DFT results

mBJ predicts that CdZn2O3 (P63mc) has a computed widest gap near the Fermi level of 1.760 eV and a computed gap between filled and empty levels of 1.760 eV.
DFT-r2SCAN predicts that the point defect N_O (6-fold site) in Na3In2CoO6 (C2/m, #12) (16.7% N) has a net spin moment of the cell of 1 μB and a largest spin moment on one atom of 0.454 μB.
DFT-PBE gives a sheet of Ge2SSe (Pmc21) (2 layers) a computed smallest direct gap of 1.263 eV. When bulk Ge2SSe (alloy, Pnma) is measured, the smallest direct gap is 1.38 eV (polarised absorption and photoreflectance).
DFT-PBE predicts that a (001) film of CoSi (about 9 Å thick, with Ru for the outermost Co) has a density of states within about 0.2 eV of the Fermi level of 0.505 states/eV per atom.